First-principles data

Crystal & Symmetry & System & expt. & Theory & Remark & Result \\
\hline
FePS$_3$ (iron phosphorus trisulfide) & C2/m & - & - & rev-vdW-DF2 & not the ground state & ΔH$_f$ -0.32 eV atom⁻¹ \\
hafnium zirconium oxide (HfZr$_3$O$_8$) & Immm & - & - & MACE-MPA-0 (machine-learned potential) & without LO-TO splitting & ω$_{max}$(Γ) 729 cm-1 \\
CdMgGa4O8 & F-43m & +2% biaxial strain in the (001) plane & - & PBEsol & - & calculated minimum direct band gap 2.105 eV \\
delta-WN & P-6m2 & - & - & MS2 & - & electronic density of states near the Fermi level (within about 0.2 eV) 0.523 states/eV per atom; mean magnitude of the group velocity on the Fermi surface 6.981 10⁵ m/s \\
In$_2$GaN$_2$As & Imm2 & - & - & PBE+D3(BJ) & - & bulk modulus B 102 GPa \\
TlSbSn$_2$O$_6$ & Amm2 & - & - & MACE-MPA-0 (machine-learned potential) & - & ΔH$_f$ -1.45 eV atom⁻¹ \\
ZrSe$_2$ (zirconium diselenide) & Fm-3m & - & - & LDA & - & mean magnitude of the group velocity on the Fermi surface 3.502 10⁵ m/s \\
Ge$_3$Si$_3$N$_8$ & Pm & - & - & PET-MAD-S 1.6 (machine-learned potential) & - & atomic volume 11.3 Å^3/atom \\
VN (vanadium nitride) & P6$_3$/mmc & +0.5% biaxial strain in the (0001) plane & - & PBE & - & electronic density of states near the Fermi level (within about 0.2 eV) 0.403 states/eV per atom; mean magnitude of the group velocity on the Fermi surface 2.746 10⁵ m/s; strain energy 1.144 meV per atom; average of the two in-plane principal stresses (tension taken as positive) 3.472 GPa \\
NiCu$_8$Al$_3$ intermetallic & I-4m2 & - & - & r2SCAN & - & electronic density of states near the Fermi level (within about 0.4 eV) 0.330 states/eV per atom \\
B2 NiMn & Pm-3m & +1% biaxial strain in the (001) plane & unstrained NiMn (Pm-3m): volume = 13.23 Å³/atom (diffraction) & MEAM (force field) & - & atomic volume 11.6 Å^3/atom \\
Pd$_3$AgCuIn intermetallic & P3m1 & - & - & PBE & - & electronic density of states near the Fermi level (within about 0.2 eV) 0.371 states/eV per atom \\